Computed values

With optB88-vdW, we obtain for nickeline (NiAs) [No. 194] (uniaxial [0001] strain of -0.75%) a density of electronic states g(E) within roughly 0.2 eV on either side of the Fermi level of 0.617 states/eV per atom, a Fermi velocity averaged over the Fermi surface of 5.444 10⁵ m/s, a strain-induced change in total energy of 0.449 meV per atom and a uniaxial tensile stress (negative in compression) of -1.270 GPa. Calculations on Nb2VCN2 [No. 139] with RPBE yield a density of electronic states g(E) within roughly 0.2 eV on either side of the Fermi level of 0.533 states/eV per atom. Calculations on B2 MgLu with LDA+SOC yield a density of electronic states g(E) within roughly 0.2 eV on either side of the Fermi level of 1.157 states/eV per atom and a Fermi velocity averaged over the Fermi surface of 3.451 10⁵ m/s. With GGA-PBEsol, we obtain for face-centered cubic Pt ((001)-plane biaxial strain: +2.4%) a density of electronic states g(E) within roughly 0.2 eV on either side of the Fermi level of 1.774 states/eV per atom, a Fermi velocity averaged over the Fermi surface of 4.277 10⁵ m/s, a free-carrier plasma energy averaged over all directions of 8.802 eV, a free-carrier plasma energy in the ab plane of 8.759 eV, an ωp ∥ c of 8.887 eV and a ρ0λ averaged over transport directions of 3.547 10⁻¹⁶ Ω m². Experimentally, unstrained Pt (Fm-3m) has a plasma energy of 5.15 eV (Drude fit by eye to infrared optical constants) and a plasma energy of 5.1 eV. With vdW-DF-cx, we obtain for γ-AlTi (at 4 GPa) a density of electronic states g(E) within roughly 0.2 eV on either side of the Fermi level of 0.888 states/eV per atom, a Fermi velocity averaged over the Fermi surface of 3.729 10⁵ m/s, a free-carrier plasma energy averaged over all directions of 5.004 eV, a free-carrier plasma energy in the ab plane of 5.177 eV, an ωp ∥ c of 4.640 eV and a ρ0λ averaged over transport directions of 8.484 10⁻¹⁶ Ω m². Calculations on intermetallic Cu2Al3 [No. 164] with GGA-PBEsol yield a density of electronic states g(E) within roughly 0.2 eV on either side of the Fermi level of 0.256 states/eV per atom, a free-carrier plasma energy averaged over all directions of 6.134 eV, a free-carrier plasma energy in the ab plane of 6.330 eV, an ωp ∥ c of 5.722 eV, a ρ0λ averaged over transport directions of 13.13 10⁻¹⁶ Ω m² and a basal-plane ρλ of 12.64 10⁻¹⁶ Ω m². Calculations on cubic Laves phase LaAl2 [Fd-3m] with GGA-PBE yield a density of electronic states g(E) within roughly 0.2 eV on either side of the Fermi level of 0.643 states/eV per atom. Calculations on body-centered cubic Nb with optB86b-vdW yield a density of electronic states g(E) within roughly 0.2 eV on either side of the Fermi level of 1.507 states/eV per atom, a Fermi velocity averaged over the Fermi surface of 5.654 10⁵ m/s, a free-carrier plasma energy averaged over all directions of 9.371 eV and a ρ0λ averaged over transport directions of 3.860 10⁻¹⁶ Ω m². Measurements on it find a plasma energy of 7.91 eV (from infrared Drude fit, optical) and a product of resistivity and mean free path of 3.7 10⁻¹⁶ Ω m² (the empirical constant of Goodman and Kuhn).